Formula  Space group  System  Theory  Remark  Result  experimental value
Hf2S  P63/mmc  point defect In_Hf, 1 in 16  GGA-PBEsol  -  energy of substitution 1.14 eV  -
Ti3TaIn2  P-3m1  -  HSE  -  density of electronic states g(E) within roughly 0.2 eV on either side of the Fermi level 0.533 states/eV per atom  -
TiCu2Al  P63/mmc  point defect V_Cu×, 32-atom cell  GGA-PBEsol  -  density of electronic states g(E) within roughly 0.4 eV on either side of the Fermi level 0.516 states/eV per atom  -
Cu2CdSiTe4  Fmm2  -  GGA-PBEsol  -  atomic volume 27.4 Å³/atom  -
Mg7Sc  I4/mmm  point defect V_Sc×, 72-atom cell  r²SCAN+rVV10  -  density of electronic states g(E) within roughly 0.4 eV on either side of the Fermi level 0.515 states/eV per atom  -
Li2TeS3  P21/c  -  LDA  -  computed band gap E_g 0.57 eV  optical gap = 1.95 eV (at an unstated temperature, from the optical absorption spectrum)
Zr3MoRu2Si3  Cm  point defect V_Si× (next to 1 Mo, 2 Ru and 6 Zr), 27-atom cell  HISS  -  density of electronic states g(E) within roughly 0.4 eV on either side of the Fermi level 0.272 states/eV per atom  -
diamond cubic Si  Fd-3m  -  r²SCAN  -  computed smallest valence-to-conduction band gap at the same k-point 2.739 eV  smallest direct gap = 3.4 eV (298 K, at Γ)
NaBeAs  P63/mmc  -  r²SCAN  -  unit-cell parameter a 3.814 Å; c-axis length 8.888 Å  a = 3.82, c = 8.948 Å (Ni2In type, X-ray diffraction)
HNiOCl  Cm  Sb substituting for Ni, 1 in 9  GGA-PBEsol  -  net spin magnetization integrated over the cell 15 μ_B; maximum local spin moment 1.490 μ_B  -
Pd7ZnSb2As2  C2/m  point defect Al_Zn, 1 in 4  GGA-PBEsol  -  unit-cell parameter a 5.438 Å; lattice constant b 5.436 Å; c-axis length 15.17 Å; ⟨d_NN⟩ (dopant site, 12-fold coordination) 2.731 Å; volume change per atom 0.015 %  -
La3NTeSe  P21/m  -  GGA-PBEsol  -  formation enthalpy -1.63 eV per atom  -
Zr3ZnIn2  P4/mmm  Ag substituting for In, 1 in 18  r²SCAN  -  density of electronic states g(E) within roughly 0.4 eV on either side of the Fermi level 0.726 states/eV per atom  -
Mg4Pt2Ag  R-3m  (0001) surface, 14.2 Å film  GGA-PBEsol  -  computed band gap E_g 0.00 eV  -
La5Ga2  C2/c  (001) surface, 4.3 Å film  mBEEF  -  work function φ 2.87 eV  -
Mo4N3  Imm2  -  GGA-PBEsol  -  density of electronic states g(E) within roughly 0.4 eV on either side of the Fermi level 0.443 states/eV per atom; modulus of rigidity (Hill average) 194.5 GPa; Young's modulus (Voigt–Reuss–Hill average) 495.1 GPa; Poisson's ratio from the Hill-averaged bulk and shear moduli 0.273  -
Ti2Ru3Sb2  R3m  point defect As_Sb (11-fold site), 1 in 14  r²SCAN  -  energy of substitution 0.17 eV  -
Ag2CuAl2  R-3m  (10-11) surface, 9.9 Å film  LDA  -  work function φ 4.43 eV  -
Mo3VS5Se3  P3m1  neutral Se vacancy (site 2 of 3), 36-atom cell, from the pure elements  r²SCAN+D3(BJ)  -  formation energy 2.86 eV  -
Cm3CdO4  Pm-3m  -  r²SCAN  not the ground state  formation enthalpy -2.40 eV per atom  -
Ta5Rh4Pt  P4/mmm  (101) surface, 8.4 Å film  GGA-PBEsol  -  work function φ 4.25 eV  -
Y6SbTe3S2  C2/m  (010) surface, 12.3 Å film  GGA-PBEsol  -  specific surface energy 1.03 J m-2  -
IrRhNi2Al4  P4/mmm  (110) surface, 8.3 Å film  GGA-PBEsol  -  work function φ 4.88 eV  -
In8P3As2Sb3  Cm  point defect V_Sb× (site 3 of 3), 48-atom cell  GGA-PBEsol  -  mean outward displacement of first-shell atoms from the defect site -0.419 Å; maximum change in position of a host atom 0.669 Å  -
CaMgSb2  Pmmn  point defect H_i×, 32-atom cell, from the pure elements  HSE  doubtful: it includes the strain energy of another functional's geometry  formation energy 0.82 eV  -
CuSiO3  Pmma  Al substituting for Si, 25% Al  PBEsol+DMFT  not the ground state  maximum PM-phase persistent d-shell moment 0.626 μ_B; maximum equal-time d-shell moment 0.907 μ_B  -
Na2SrO2  P-3m1  (11-20) surface, 5.6 Å film  HISS+SOC  doubtful: it includes the strain energy of another functional's geometry  specific surface energy 1.00 J m-2  -
KIn2F7  Cmmm  -  r²SCAN  -  formation enthalpy -2.90 eV per atom  -
YScTa2O8  P2  point defect H_i×, 24-atom cell, from the pure elements  GGA-PBEsol  -  formation energy 1.74 eV  -
AuCuAgIn4  P1  -  GGA-PBEsol  -  density of electronic states g(E) within roughly 0.4 eV on either side of the Fermi level 0.371 states/eV per atom; ΔH_mix relative to AuAg2In4 (C2/m) and AuCu2In4 (C2/m) 13.18 meV/atom  -
LaZnSi  P-6m2  point defect Au_Zn, 1 in 8  r²SCAN  -  unit-cell parameter a 4.226 Å; c-axis length 4.413 Å; ⟨d_NN⟩ (dopant site, 3-fold coordination) 2.483 Å; volume change per atom 0.579 %  -
Ba6Au3Cu9Zn2As10  P1  middle pair  SG4  -  density of electronic states g(E) within roughly 0.4 eV on either side of the Fermi level 0.293 states/eV per atom  -